Computed values

compound; symmetry; method; result; expt.
FeTe2O5Cl; P21/c; r²SCAN+U+rVV10; mean atomic volume 16.0 Å³ per atom; volume 16.14 Å³/atom (291 K, diffraction)
NaMn2InBr6; C2/c; r²SCAN+U+rVV10; formation energy from the elements -1.17 eV atom⁻¹; -
C2H4N12; P21/c; r²SCAN+rVV10; "electron occupation of the 2p subshell per carbon atom 2.1; occupied C 2p band centre relative to the VBM -6.14 eV; electron occupation of the 1s subshell per hydrogen atom 0.5; occupied H 1s band centre relative to the VBM -6.59 eV; electron occupation of the 2p subshell per nitrogen atom 3.3; occupied N 2p band centre relative to the VBM -4.35 eV"; -
MoMn8Ru3; P3m1; r²SCAN; "electron occupation of the 4d subshell per molybdenum atom 5.4; centre of gravity of the occupied Mo 4d states with respect to the Fermi energy -2.44 eV; electron occupation of the 3d subshell per manganese atom 5.7; centre of gravity of the occupied Mn 3d states with respect to the Fermi energy -2.85 eV; electron occupation of the 4d subshell per ruthenium atom 7.4; centre of gravity of the occupied Ru 4d states with respect to the Fermi energy -2.65 eV"; -
La2Ni3Al5; Ibam; r²SCAN; "ρλ along the worst axis 53.3 ×10⁻¹⁶ Ω m²; current spin polarization 1 %"; -
ZrTiAs; I4/mmm; r²SCAN; average imaginary part of the interband relative permittivity (800–2500 nm) 31; -
Cs2PoBr6; Fm-3m; r²SCAN+rVV10; formation energy from the elements -1.33 eV atom⁻¹; -
Ba3SrRh2O9; P-3m1; r²SCAN; mean atomic volume 14.6 Å³ per atom; -
Ca2NiAl3; P63/mmc; r²SCAN; "free-carrier plasma frequency 3.35 eV; √⟨v_F²⟩ 4.23 ×10⁵ m/s; resistivity–mean free path product (ρλ) 21.1 ×10⁻¹⁶ Ω m²; lowest Drude plasma frequency 2.47 eV; maximum plasma frequency 3.71 eV; ρλ product along the best axis 18.9 ×10⁻¹⁶ Ω m²"; -
CsNdP4O12; P21; r²SCAN; "me* at 12° from [101] 0.56 m₀; effective mass of electrons in the [10−1] direction 0.58 m₀; me* along b 0.58 m₀"; -
Li2BaNpF8; C2; r²SCAN; "n-type DOS effective mass 31 m₀; effective density of states at the conduction band edge at 300 K 4.3e+21 cm^-3; energy of the next same-spin conduction band above the lowest conduction band 0.06 eV; ΔE from CBM to opposite-spin CBM 0.80 eV; m*_DOS,h 20 m₀; valence band effective density of states Nv at 300 K 2.3e+21 cm^-3"; -
SrGa2S4; Fddd; r²SCAN; "hole mass parallel to the c-axis 0.59 m₀; hole effective mass along a 1.7 m₀; hole effective mass along the b axis 3.4 m₀"; -
CaVNiP2; I-4m2; r²SCAN; "real relative permittivity (n² − k²) at 633 nm 7.6; ε2 at 633 nm 17"; -
Y2ScMg8; C2/m; r²SCAN; "free-carrier plasma frequency 3.02 eV; √⟨v_F²⟩ 3.92 ×10⁵ m/s; resistivity–mean free path product (ρλ) 23.0 ×10⁻¹⁶ Ω m²; lowest Drude plasma frequency 2.71 eV; maximum plasma frequency 3.22 eV; ρλ product along the best axis 20.7 ×10⁻¹⁶ Ω m²"; -
ZnGaSn2; R3m; r²SCAN; "interband part of Im ε(ω) at a photon energy of 3 eV 17; interband part of Im ε(ω) at a photon energy of 5 eV 3.3"; -
WCrP2; Imm2; r²SCAN + SOC; "MAE per unit volume 1.21 MJ/m³; magnetic anisotropy energy (MAE) 0.42 meV per magnetic atom"; -
KLi3GeO4; P-1; r²SCAN; "n-type DOS effective mass 0.53 m₀; effective density of states at the conduction band edge at 300 K 9.7e+18 cm^-3; spacing of the two lowest CBs 1.31 eV; hole effective mass 6.0 m₀; m*_DOS,h 6.5 m₀; valence band effective density of states Nv at 300 K 4.1e+20 cm^-3"; -
Eu2GeO4(CO3); P-1; r²SCAN; "average Bader charge of Eu 2.18 e; average Bader charge of Ge 2.44 e; average Bader charge of C 2.39 e; average Bader charge of O -1.31 e"; -
CaPd6Sb4; P-6m2; r²SCAN; "principal component of the electric field gradient at the calcium site -1.15 ×10²¹ V/m²; calcium electric field gradient (EFG) asymmetry parameter 0.00; magnitude of e²qQ/h at the Ca site 1.14 MHz; highest zero-field quadrupole resonance frequency of the Ca nuclei 0.244 MHz"; -
BaLaFeTiO6; F-43m; r²SCAN+U; largest sphere-integrated spin magnetic moment 3.99 μ_B; -
InF; P4/nmm; r²SCAN+rVV10; "visible light transmittance of a 10 nm film 25 %; width of the hyperbolic frequency range 0.67 eV; average imaginary part of the interband relative permittivity (800–2500 nm) 0.02"; -
double perovskite Ba2MnMoO6; Fm-3m; HSE06; max abs(m) in Mn atomic spheres 4.23 μ_B; ordered moment 3.87 μB (for Mn, 1.5 K, neutron powder diffraction)
Y2RhPtSi4; Amm2; r²SCAN; mean atomic volume 17.9 Å³ per atom; -
Ag4Au2Bi3; C2/m; r²SCAN; "absorption cross section per particle volume (C_abs/V) for a small sphere immersed in water, 400 to 700 nm 14 μm²/μm³; absorption cross section per particle volume (C_abs/V) for a small sphere immersed in water, 700 to 1350 nm 3.6 μm²/μm³"; -
CoRh3; Pm-3m; r²SCAN; "average Bader volume of Co 10.1 Å^3; average Bader volume of Rh 14.3 Å^3"; -
Ca3Pd2Au2Ge4; Immm; r²SCAN; "R(450 nm) 42 %; R(550 nm) 47 %; R(633 nm) 47 %; R(650 nm) 48 %"; -
BaIn2Ga4; Immm; r²SCAN; "average Bader volume of Ba 26.5 Å^3; average Bader volume of In 26.8 Å^3; average Bader volume of Ga 22.6 Å^3"; -
MnFeTi(PO4)3; R3c; r²SCAN+U; calculated bandgap 2.63 eV; -
V13Pd3; Amm2; r²SCAN; "vanadium 3d density of states at the Fermi energy per eV per vanadium atom 0.79; palladium 4d density of states at the Fermi energy per eV per palladium atom 0.31"; -
Mn2PdPt5; Pbam; r²SCAN; calculated bandgap 0.00 eV; -
Li2LaPrO2Te2; P4mm; r²SCAN; "n-type DOS effective mass 2.4 m₀; effective density of states at the conduction band edge at 300 K 9.6e+19 cm^-3; spacing of the two lowest CBs 0.24 eV; hole effective mass 0.59 m₀; m*_DOS,h 3.2 m₀; valence band effective density of states Nv at 300 K 1.5e+20 cm^-3"; -
Ba3Mg2P4; C2/m; r²SCAN+rVV10; "real relative permittivity (n² − k²) at 633 nm 12; ε2 at 633 nm 2.2"; -